Crystal; Symmetry; System; experiment; Theory; Remark; Result
BaCuGe; P63/mmc; -; -; hybrid DFT (HSE06); -; D(E) averaged from about 0.2 eV below to about 0.2 eV above E_F 0.563 states/eV per atom
pyrite-type SnO₂; -; uniaxial strain ε = +0.5% along [111]; unstrained SnO2 (rutile, P42/mnm): highest zone-centre phonon 779.2 cm⁻¹ (powder, Raman); N12; without LO-TO splitting; ω_max(Γ) 638 cm^-1
SiTeS; I2₁2₁2₁; -; -; DFT (LDA); -; enthalpy of formation -0.34 eV per atom
YIr2B2; Fddd; -; volume 14.40 Å³/atom (diffraction); DFT (r2SCAN); -; V/N 14.6 Å³/atom
TaRuAl; I4mm; -; -; PET-MAD-S 1.6 (machine-learned potential); -; enthalpy of formation -0.47 eV per atom
PtPbPO₆; P312; lattice parameters set to PtPbAsO₆ values; -; DFT-PBEsol; without LO-TO splitting; ω_max(Γ) 696 cm^-1
RbKAuAs; Amm2; -; -; OFR2; -; enthalpy of formation -0.53 eV per atom
WMoRu₂; P4/mmm; -; -; DFT (LDA); -; enthalpy of formation 0.06 eV per atom